{"compound": "trigonal Al3PBiSb", "space_group": "P3m1, #156", "method": "PET-OMAD-S (machine-learned potential)", "lowest Γ-point phonon frequency excluding acoustic modes (imaginary reported as negative) [cm-1]": 28.75}
{"compound": "tetragonal TaHfAlO6", "space_group": "P42nm, #102", "method": "GGA-PBEsol", "static k value": 26.7}
{"compound": "Au5Cu", "space_group": "P-3m1", "method": "optPBE-vdW", "mean density of states in a window of roughly ±0.2 eV centred on EF [states/eV per atom]": 0.297}
{"compound": "trigonal ordered Sn0.125Si0.375Ge0.5", "space_group": "P3m1, #156", "method": "HSE06", "remark": "doubtful: it includes the strain energy of another functional's geometry", "ΔEf [eV/atom]": 0.08}
{"compound": "monoclinic Ag3Al3Ti2", "space_group": "Pm, #6", "method": "LDA", "remark": "doubtful: it includes the strain energy of another functional's geometry", "mixing enthalpy with respect to P63/mmc TiAg3 and P63/mmc TiAl3 [meV per atom]": -100.8}
{"compound": "Nb2VFe3Ir3Ni3", "space_group": "P-1", "method": "SevenNet-l3i5 (machine-learned potential)", "bulk modulus B [GPa]": 240}
{"compound": "tetragonal Ti4CN2", "space_group": "I4/mmm, #139", "method": "GGA-PBEsol", "remark": "doubtful: two programs disagree under PBEsol", "ΔEf [eV/atom]": -1.44}
{"compound": "K2PdH2", "space_group": "I4/mmm", "method": "GGA-PBEsol", "remark": "doubtful", "static k value": 10.4}
{"compound": "rhombohedral CaAs2S4", "space_group": "R-3m, #166", "method": "rev-vdW-DF2", "electron effective mass [m0]": 0.26}
{"compound": "monoclinic Eu6STe5", "space_group": "C2/m, #12", "method": "HSE06", "net magnetization [μ_B/atom]": 3.50}
{"compound": "Ga5PAs4", "space_group": "I-4", "method": "HISS", "calculated bandgap energy [eV]": 2.15, "measured": "Ga5PAs4 (alloy, F-43m): band gap 1.62 eV (300 K)"}
{"compound": "monoclinic ordered LiTlS0.5Te1.5", "space_group": "C2, #5", "system": "(001) plane strained biaxially by -1%", "method": "r²SCAN", "remark": "without LO-TO splitting", "ω_max(Γ) [cm-1]": 380}